PET-OMat-S (machine-learned potential) run on monoclinic wolframite-type CuWO4 (P2/c, no. 13) (remark: not the ground state) finished: volume per atom = 11 A^3/atom [expt.: CuWO4 (P-1): volume = 11.02 Å³/atom (diffraction)]
GGA-PBEsol run on WC-type ZrTe, +2.4% biaxial strain in the (10-10) plane finished: volume per atom = 24 A^3/atom [expt.: unstrained ZrTe (P-6m2): volume = 23.68 Å³/atom (diffraction)]
HSE06 run on Ag1 Al4 La2 Pt5 (Cmmm, no. 65) finished: E_form = -1.1 eV per atom
GGA-PBEsol run on As1 Au1 Ca1 (P6_3mc, no. 186), on the lattice of CaAuSb finished: lowest Γ-point phonon frequency excluding acoustic modes (imaginary reported as negative) = 43.28 1/cm
HSE06 run on Al2 Cu1 Pd1 Sc2 (C2/m, no. 12) finished: E_form = -0.7 eV per atom
rSCAN run on Ir2 Nb1 Rh1 (P4/mmm, no. 123) finished: volume per atom = 15 A^3/atom
GGA-PBEsol run on TiSi2S6 (P-31m) (remark: without LO-TO splitting) finished: ω_max(Γ) = 401 1/cm
r2SCAN+D3(BJ)-ATM run on Fr2CuAgTiS4 (C222) finished: E_form = -1.2 eV per atom
SevenNet-l3i5+D3(BJ) (machine-learned potential) run on Cs3 F1 O4 Te1 (P-43m, no. 215) finished: isotropic shear modulus μ (Hill approximation) = 9.21 GPa, VRH Young's modulus = 24.50 GPa, c11 = 32.79 GPa, c12 = 19.73 GPa, c44 = 11.59 GPa, VRH Poisson's ratio = 0.331
SCAN0 run on ordered Rb0.25K0.75NaS (I4mm, no. 107), +5.4% shear strain between [100] and [001] finished: calculated VBM–CBM gap = 4.5 eV
GGA-PBEsol run on Ta2Nb3Mn (R-3m) finished: density of states N(E) averaged over approximately E_F ± 0.2 eV = 0.550 states/eV per atom, isotropic shear modulus μ (Hill approximation) = 70.51 GPa, VRH Young's modulus = 189.8 GPa, c11 = 292.9 GPa, c12 = 141.1 GPa, c13 = 172.3 GPa
GGA-PBEsol run on KMgN3O6 (R3) finished: E_form = -1.0 eV per atom
HISS run on Fe1 Mo1 V2 (Fm-3m, no. 225) finished: volume per atom = 13 A^3/atom
r2SCAN+rVV10 run on Cu1 Ta1 (Cmcm, no. 63) finished: volume per atom = 15 A^3/atom
WC run on ordered AlSb0.5As0.5 (P4/mmm, no. 123), +2.4% uniaxial strain along [110] finished: lowest Γ-point phonon frequency excluding acoustic modes (imaginary reported as negative) = -91.72 1/cm
LDA run on PbMg5Se6 (C2/m) finished: volume per atom = 21 A^3/atom